formula & space group & system & method & volume [Å³ per atom] & experimental value \\
\hline
IrBa2 & P6_3mc & - & PET-OMat-S (machine-learned potential) & 43.8 & - \\
PtCoCaO6 & P312 & - & PBEsol & 11.9 & - \\
Mg2Hg2Se3Te & P3m1 & +1% biaxial strain in the (0001) plane & PBEsol & 29.4 & - \\
MoW & Cmmm & - & LDA & 15.2 & - \\
HfSeH2 & R-3m & -1% biaxial strain in the (0001) plane & rev-vdW-DF2 & 12.5 & - \\
Mg4SnS5 & Immm & - & PBEsol & 18.9 & - \\
InAl3N3Sb & Pm & - & LDA & 15.0 & - \\
In4CuNi & P4/mmm & - & LDA & 19.1 & - \\
RuY2P & Amm2 & - & PBEsol & 20.2 & - \\
HgCd2Mg2SeTe4 & Cm & -1% biaxial strain in the (010) plane & r2SCAN & 33.0 & - \\
MgTiSc2N & P4/mmm & - & HSE06 & 16.8 & - \\
Na2Be2AsP & C2/m & - & PET-MAD-S 1.6+D3(BJ) (machine-learned potential) & 17.3 & - \\
CdPdF6 & R-3 & - & r2SCAN & 13.5 & volume 13.40 Å³/atom (diffraction) \\
BiIn2SbO8 & Immm & - & vdW-DF-C09 & 13.4 & - \\
ZrB (zirconium monoboride) & Cmcm & - & r2SCAN & 13.6 & - \\
RuNiSrGe2 & I-4m2 & +1.5% biaxial strain in the (001) plane & MACE-MPA-0 (machine-learned potential) & 19.3 & - \\